Task: estimate the LAK result for Sr2Sb2BiP in Imma, #74 (remark: doubtful: it includes the strain energy of another functional's geometry).
Answer: ΔEf -0.56 eV atom⁻¹

Task: estimate the SevenNet-0 (machine-learned potential) result for the (100) surface of In2Al2S5O in C2 (9.1 Å film).
Answer: surface energy per unit area 0.32 J m⁻²

Q: What does PBEsol give for the (100) surface of Sn2SSe in Pmn21 (4.1 Å film)?
A: The average nearest-neighbour interatomic distance is 2.664 Å, the film thickness (nucleus to nucleus) is 3.272 Å and the closest atom–atom distance is 2.635 Å.

Task: estimate the PET-MAD-S 1.6 (machine-learned potential) result for S substituting for C (site 2 of 2) in tungsten carbide (W2C) in P-31m, #162 (sublattice concentration 1/9).
Answer: substitution energy 2.49 eV

Task: estimate the PBE+D3(BJ) result for a neutral Te antisite on the Sb site (next to 6 Te) in Sb2SeTe2 in R3m, #160 (35-atom host supercell).
Answer: average nearest-neighbor outward relaxation at the defect site 0.030 Å and largest host-atom relaxation distance 0.083 Å

Task: estimate the GFN1-xTB (tight binding) result for ordered Sn0.25Si0.75 in P-4m2, #115.
Answer: atomic volume 17.7 Å3/atom

In experiments on the (110) surface of GaAs (F-43m), the ionisation energy is 5.4 eV (single crystal, (110) face, cleaved surface, photoelectric yield spectra).
Q: What does r2SCAN give for a (110) slab of ZB GaAs (22.0-Å-thick slab)?
A: The ionization potential is 5.14 eV.

When NaCl (Fm-3m) is measured, the electron affinity is 0.8 eV (published photoelectric threshold minus luminescence-excitation gap).
Q: What does PBE+D3 give for a (110) slab of rocksalt NaCl in Fm-3m, #225 (7.9-Å-thick slab)?
A: The electron affinity (EA) is 2.00 eV.

Q: What does PBEsol give for a (110) slab of lithium vanadium fluoride (LiVF4) in I41/a, #88 (3.4-Å-thick slab)?
A: The electron affinity (EA) is 4.94 eV.

Q: What does PBE+D3(BJ) give for SnHfSe3Te in Cm, #8?
A: The ΔEf is -0.72 eV atom⁻¹.

Q: What does PBEsol give for the (010) surface of HfTa3 in Cmmm (9.5 Å film)?
A: The work function Φ is 4.51 eV.

Task: estimate the HSE06 result for the (100) surface of InGaAlSb3 in Imm2 (4.4 Å film).
Answer: ionization potential 5.21 eV

Task: estimate the PET-OMat-S (machine-learned potential) result for a (11-20) slab of CdPb4STe4 in R3m, #160 (8.8-Å-thick slab).
Answer: surface energy per unit area 0.13 J m⁻²

Q: What does PBE give for TiCr2Mo3N6 in P-31m?
A: The ρ is 7.693 g/cm³, the average nearest-neighbour interatomic distance is 2.097 Å, the lattice parameter a is 4.900 Å, the c-axis length is 5.437 Å, the average nearest-neighbor distance around Cr (CN = 6) is 2.067 Å and the average nearest-neighbor distance around Ti (CN = 6) is 2.089 Å.

Task: estimate the MACE-MPA-0 (machine-learned potential) result for O substituting for N in AlN in F-43m (1 in 27).
Answer: substitution energy -2.11 eV

Experiment gives GeSe (orthorhombic (GeS-type, Pnma)) an ionisation energy of 5.47 eV (photoemission).
Task: estimate the LDA result for a 2D sheet of alpha-GeSe (4-layer stack).
Answer: ionization potential 4.75 eV

Q: What does MACE-MPA-0 (machine-learned potential) give for Zn substituting for B in a sheet of BN (under +1.6% of biaxial strain in its plane, 1 in 16)?
A: The substitution energy is 3.74 eV.

Task: estimate the PW91 result for a (010) slab of platinum nickel germanide (PtNiGe2) in Pmn21, #31 (16.7-Å-thick slab).
Answer: work function Φ 4.67 eV

Q: What does PBEsol give for the (10-10) surface of hcp Ag in P63/mmc (7.4 Å film)?
A: The N(E) within ~0.2 eV of EF is 0.295 states/eV per atom.

Q: What does PBE give for a neutral P-site vacancy (next to 1 Al, 1 Ga and 2 In) in indium gallium aluminum phosphide (InGaAlP3) in Cm, #8 (36-atom host supercell) (remark: doubtful)?
A: The total spin moment per cell is 0.443 μ_B and the largest single-site spin moment (m_max) is 0.075 μ_B.

Q: What does rSCAN give for WGeSi in Cmcm, #63?
A: The N(E) within ~0.4 eV of EF is 0.155 states/eV per atom.

Q: What does SevenNet-0 (machine-learned potential) give for a neutral Sb-site vacancy (next to 2 Se and 4 Te) in a sheet of BiSbSeTe2 (20-atom host supercell, chemical potentials taken from the elemental phases)?
A: The defect formation energy is 1.16 eV.

Task: estimate the LDA result for ordered ZnSe0.75S0.25 in Pm-3m, #221.
Answer: N(E) within ~0.4 eV of EF 0.315 states/eV per atom and highest Γ-point phonon frequency of the simulation cell 202.6 cm-1

Task: estimate the LDA result for a (110) slab of tungsten carbide (W6C5) in C2/m, #12 (8.7-Å-thick slab) (remark: doubtful: it includes the strain energy of another functional's geometry).
Answer: surface energy per unit area 2.65 J m⁻²

Task: estimate the r2SCAN result for F substituting for O (2-fold site) in α-Sr3P2O8 in R-3m, #166 (3.12% F-doped).
Answer: lattice parameter a 5.386 Å, c-axis length 20.13 Å, ⟨dNN⟩ at the dopant site 2.222 Å and relative change in volume per atom 1.313 %

Q: What does PBEsol give for a neutral Te-site vacancy in rocksalt PbTe (32-site supercell, μ_Te at the Te-rich limit) (remark: doubtful)?
A: The defect formation energy is 2.12 eV.

Q: What does WC give for Cd substituting for Ga (next to 4 Sb) in ordered In0.5Ga0.5As0.25Sb0.75 in P1, #1 (sublattice concentration 1/8) (remark: doubtful: it includes the strain energy of another functional's geometry)?
A: The substitution energy is 0.82 eV.

Q: What does PBEsol give for LaIn6 in P4/nbm?
A: The atomic volume is 26.4 Å3/atom.

Task: estimate the PBE result for a 2D sheet of Sb2As2P3I3 (remark: doubtful).
Answer: ionization potential 5.51 eV

Q: What does LDA give for Au substituting for Pt in RuPtAl2 in Fm-3m (1 in 8)?
A: The N(E) within ~0.4 eV of EF is 0.386 states/eV per atom.

Measurements on LaIrSi3 (I4mm) find a volume of 17.99 Å³/atom (diffraction).
Task: estimate the MACE-MPA-0 (machine-learned potential) result for lanthanum iridium silicide (LaIrSi3) in I4mm, #107.
Answer: atomic volume 18.3 Å3/atom

Task: estimate the WC result for ordered Nb3Al0.5In0.5 in Pm-3, #200.
Answer: N(E) within ~0.4 eV of EF 1.273 states/eV per atom